Crystal, Space group, System, measured, Method, Remark, Result
TiNb7N8, Pmm2, -, -, r²SCAN, -, E_f -1.42 eV per atom
InBP2, R3m, -, -, revPBE, doubtful: it includes the strain energy of another functional's geometry, E_f 0.17 eV per atom
ordered Ge0.5SiSn0.5C, P3m1, "neutral Si on the Ge site (site 2 of 2), 36-atom host supercell", -, r²SCAN, -, average outward movement of the atoms coordinating the defect site -0.029 angstrom; largest host-atom relaxation distance 0.030 angstrom
ordered Hf0.5Zr0.5GeO4, I-4, "neutral Ge monovacancy (site 2 of 2), 24-atom host supercell", -, r²SCAN, -, M_tot per cell 4 μB; largest local magnetic moment (spin contribution) 0.757 μB
HfSnSe3S, P1, -, -, PBEsol, -, E_f -0.76 eV per atom
Gd2O2Se, I4/mmm, "(101) surface, 7.3 Å film", -, PBEsol, -, IP 4.34 eV
Nb2WMo2 (001) surface, C2/m, 8.2 Å thin film, -, LDA, -, surface energy per unit area 3.60 J m-2
Nb2W3S5Se5, Cm, "nanosheet, N = 2 layers", -, PBE+D3(BJ), -, cleavage energy 0.58 J m-2
C15 MgCu2, -, "neutral O in an interstitial position, 24-atom supercell, Mg-rich conditions", -, MACE-MPA-0 (machine-learned potential), -, defect formation energy -1.83 eV
B2 cobalt monoaluminide (110) surface, -, 10.1 Å thin film, -, RPBE, -, density of states N(E) averaged over approximately E_F ± 0.2 eV 0.588 states/eV per atom
ordered TiCl1.5Br1.5, Cm, "nanosheet, N = 2 layers", -, PBE+D3(BJ), -, cleavage energy 0.24 J m-2
FeAlF5, Immm, -, volume 11.71 Å³/atom (diffraction), PBEsol, -, average volume per atom 11.8 Å³/atom
Mg2HgS2Se, P3m1, "Bi substitutional on Se, substituted fraction x = 1/4", -, HSE06, -, calculated HOMO-LUMO energy gap ΔE_HL 0.000 eV
Ru2CuAg, P2/m, -, -, PBE, doubtful: it includes the strain energy of another functional's geometry, enthalpy of mixing ΔH_mix from the R-3m end members RuCu and RuAg 31.95 meV per atom
HfPtSe3Te, -, nanosheet, -, PBEsol, -, length of lattice vector a 3.724 angstrom; lattice parameter b 12.25 angstrom; out-of-plane distance between the outermost atoms 3.738 angstrom
RuCoIrNiSi8, P2/m, -, -, optB88-vdW, -, density of states N(E) averaged over approximately E_F ± 0.4 eV 0.356 states/eV per atom
IrCoAl2, -, "(110) thin film, ~8 Å thick, outermost Al replaced by Ge", -, PBEsol, -, density of states N(E) averaged over approximately E_F ± 0.2 eV 0.521 states/eV per atom
VCoSi, F-43m, "Zn substitutional on Si, substituted fraction x = 1/8", -, PBE, "doubtful: the moment doesn't fit the electron count, so bands are partly filled on this k-mesh", M_tot per cell 1.333 μB; largest local magnetic moment (spin contribution) 0.363 μB
α-cristobalite silicon dioxide (100) surface, -, 10.2 Å thin film, SiO2 (amorphous): ionisation energy 9.4 eV, PBE, -, IP 7.16 eV
ZrSeTe, P3m1, "nanosheet, N = 3 layers", -, rev-vdW-DF2, doubtful, vacuum work function 5.19 eV
Cd2PCl, R3m, "neutral Cl on the P site, relative to the pure elements, supercell of 28 atoms", -, PBEsol, -, defect formation energy -1.74 eV
1T-hafnium disulphide, -, "nanosheet, N = 2 layers", -, rev-vdW-DF2, -, cleavage energy 0.36 J m-2
hcp elemental silver, P6_3/mmc, "neutral Ag vacancy, relative to the pure elements, supercell of 36 atoms", "Ag (Fm-3m): vacancy formation energy 1.09 eV (single vacancy, bulk and X-ray expansion)", GFN1-xTB (tight binding), -, defect formation energy 0.49 eV
ordered Sn0.5Ge0.25Si0.25O2, Imm2, -, -, PBEsol, -, bulk modulus K 208 GPa
NbTiS4, P-6m2, "neutral Nb on the Ti site, relative to the pure elements, supercell of 24 atoms", -, PET-OMat-S (machine-learned potential), doubtful: it includes the strain energy of another functional's geometry, defect formation energy 0.59 eV
rock salt hafnium mononitride (001) surface, Fm-3m, 9.1 Å thin film, -, PBE, -, density of states N(E) averaged over approximately E_F ± 0.2 eV 0.450 states/eV per atom
In2GaAl3P6, Cm, -, -, PBE, -, hole effective mass (harmonic mean over directions) 0.255 m₀; Voigt–Reuss–Hill shear modulus 41.31 GPa; aggregate Young's modulus Y (VRH) 104.3 GPa; maximum zone-centre vibrational frequency of the computational cell 409.3 1/cm; enthalpy of mixing ΔH_mix from the R3m end members GaAlP2 and InAlP2 -1.240 meV per atom
tetragonal perovskite PbVO3, -, "H substitutional on O (1-fold site), substituted fraction x = 1/18", -, PBEsol, -, M_tot per cell 1.011 μB; largest local magnetic moment (spin contribution) 1.623 μB
BiSbTe3, R3m, "nanosheet, N = 3 layers", -, r2SCAN+rVV10, doubtful, conduction band minimum below the vacuum level 4.27 eV
ordered Ti3Al0.25In0.75N, Im-3m, "C substitutional on N, doped with 25% carbon", -, rSCAN, -, density of states N(E) averaged over approximately E_F ± 0.4 eV 0.915 states/eV per atom
Bi3SbSeTe5, P1, "neutral Bi monovacancy (site 2 of 3), 30-atom host supercell", -, PBE+D3(BJ), -, average outward movement of the atoms coordinating the defect site -0.061 angstrom; largest host-atom relaxation distance 0.280 angstrom
Nb5V2 (100) surface, C2/m, 9.3 Å thin film, -, PBEsol, -, calculated band gap 0.00 eV